When the molybdenum chromium oxide MoCrO4 (space group Cmm2) (ε_[100] = +2%, uniaxial) is calculated with DFT (PBE), the volume is 10.7 Å³ per atom.
We ran DFT (PBEsol) on the Ni-Cu compound Ni3Cu4 (space group I4/mmm) (at 4 GPa) and found that its net magnetic moment is 0.11 μB per atom.
We ran SCAN on K2TaCl6 (potassium hexachlorotantalate(IV)) (space group Fm-3m) (remark: doubtful: it includes the strain energy of another functional's geometry) and found that its formation energy is -1.82 eV per atom. When it is measured, the formation enthalpy is -1684 kJ/mol (powder, 298.15 K, National Bureau of Standards evaluation of thermochemical measurements).
We ran PET-OMat-S (machine-learned potential) on TiTa2Al9 (space group Fmmm) (remark: without LO-TO splitting) and found that its highest zone-center phonon frequency is 372 cm⁻¹.
When the indium aluminum oxide In3AlO6 (space group R3) is calculated with DFT (PBEsol), the volume is 11.5 Å³ per atom.
When the tin germanide Sn5Ge3 (space group Cm) (ε_[010] = +1%, uniaxial) is calculated with DFT (LDA), the density of states within about 0.2 eV of the Fermi level is 0.086 states/eV per atom.
We ran DFT (PBE) on the Ni-Au-Mg compound NiAuMg2 (space group P4/mmm) (+1% (110) biaxial strain, out-of-plane dimension fixed) and found that its density of states within about 0.2 eV of the Fermi level is 0.469 states/eV per atom, its mean Fermi velocity is 6.651 10⁵ m/s, its energy relative to the unstrained cell is 1.816 meV/atom and its mean in-plane stress, positive in tension is 1.685 GPa.
We ran DFT (PBEsol) on W3AlC2 (space group P63/mmc) (-0.8% uniaxial strain along [0001]) and found that its lattice constant a is 3.043 Å, its lattice constant c is 18.39 Å, its density is 13.57 g/cm³, its mean distance to the nearest neighbour is 2.226 Å, its shortest distance from Al to its first shell of neighbours is 2.791 Å and its longest distance from Al to its first shell of neighbours is 3.043 Å.
When the Rh-Co-Al compound RhCoAl2 (space group P4/mmm) is calculated with SevenNet-0 (machine-learned potential), the formation energy is -0.86 eV per atom.
We ran DFT (PBE) on the La-Au-Ag-In compound La2Au4AgIn (space group R-3m) and found that its density is 11.30 g/cm³, its mean distance to the nearest neighbour is 3.022 Å, its lattice constant a is 4.939 Å, its lattice constant c is 26.87 Å and its mean distance from the In site to its 14 nearest neighbours is 3.356 Å.
When CGe3Nb2Si2 (space group Amm2) is calculated with PET-OMat-S (machine-learned potential), the formation energy is 0.45 eV per atom.
We ran WC on NbS (space group P-6m2) and found that its density of states within about 0.2 eV of the Fermi level is 0.603 states/eV per atom and its mean Fermi velocity is 5.790 10⁵ m/s.